DFT results

## PbSnSe2 [R-3m]
HSE03 results
computed widest gap near the Fermi level: 0.246 eV
computed gap between filled and empty levels: 0.246 eV

## CdZn5Se5Te [Cm], neutral Zn vacancy (site 3 of 5), 36-atom cell
r2SCAN results
computed widest gap near the Fermi level: 1.644 eV
computed gap between filled and empty levels: 0.000 eV

## BaSnF₄, isolated sheet
HSE06@PBE results
computed widest gap near the Fermi level: 5.009 eV
computed gap between filled and empty levels: 5.009 eV

## B3N2P [Cm]
WC results
computed widest gap near the Fermi level: 1.105 eV
computed gap between filled and empty levels: 1.105 eV

## SnHfS<sub>3</sub>Se [P3m1, trigonal]
r²SCAN0 results
computed widest gap near the Fermi level: 2.203 eV
computed gap between filled and empty levels: 2.203 eV

## ZnSiH6 [Imma], neutral Si vacancy, 32-atom cell
PW91 results
computed widest gap near the Fermi level: 1.452 eV
computed gap between filled and empty levels: 1.452 eV

## demicheleite-(I) (BiSI), Cl<sub>I</sub>, 1/8 substitution
r²SCAN+D4 results
computed widest gap near the Fermi level: 2.075 eV
computed gap between filled and empty levels: 2.075 eV
experiment: undoped BiSI (Pnma): optical gap = 1.64 eV (optical absorption)

## NaH [I4/mmm, tetragonal], Sr<sub>Na</sub>, +1% biaxial strain in the (001) plane, 1/16 doping
PBE results
computed widest gap near the Fermi level: 3.122 eV
computed gap between filled and empty levels: 0.000 eV

## AlScO<sub>3</sub> [R3c, rhombohedral]
HSE06 results
computed widest gap near the Fermi level: 6.741 eV
computed gap between filled and empty levels: 6.741 eV

## In3Ga2Al3N8 [P3m1]
r2SCAN results
computed widest gap near the Fermi level: 0.717 eV
computed gap between filled and empty levels: 0.717 eV

## ordered In<sub>1.5</sub>Ga<sub>0.5</sub>O<sub>3</sub> [R3, rhombohedral]
HSE06@PBE results
computed widest gap near the Fermi level: 2.903 eV
computed gap between filled and empty levels: 2.903 eV

## ordered Ga<sub>0.5</sub>Al<sub>1.5</sub>O<sub>3</sub> [R3, rhombohedral], Zn<sub>Al</sub> (site 1 of 3), 1/12 substitution
PBEsol results
computed widest gap near the Fermi level: 4.270 eV
computed gap between filled and empty levels: 0.000 eV
experiment: Ga0.5Al1.5O3 (alloy, R-3c): band gap = 7.88 eV (film, XPS energy-loss onset)

## MoWO6 [P4mm], N substituting for O (next to 1 W), 1 in 24
r²SCANh results
computed widest gap near the Fermi level: 0.474 eV
computed gap between filled and empty levels: 0.000 eV
net spin moment of the cell: 1 μB
largest spin moment on one atom: 0.544 μB

## Rb₄MoS₄ [No. 215], neutral antisite sulfur on the molybdenum sublattice, 36-atom cell
HSE06 results
remark: doubtful
computed widest gap near the Fermi level: 0.967 eV

## 4H-GeC [P6<sub>3</sub>mc, hexagonal], V<sub>Ge</sub><sup>×</sup> (site 1 of 2), (0001)-oriented, in-plane biaxial strain of -2%, supercell size 32 atoms
HSE06+D3(BJ) results
computed widest gap near the Fermi level: 0.886 eV
computed gap between filled and empty levels: 0.000 eV

## ZnLiPS<sub>4</sub> [I-4, tetragonal], Sn<sub>P</sub>, 1/5 substitution
mBJ results
computed widest gap near the Fermi level: 3.529 eV
computed gap between filled and empty levels: 0.000 eV
experiment: undoped ZnLiPS4 (I-4): band gap = 3.38 eV (powder, optical gap)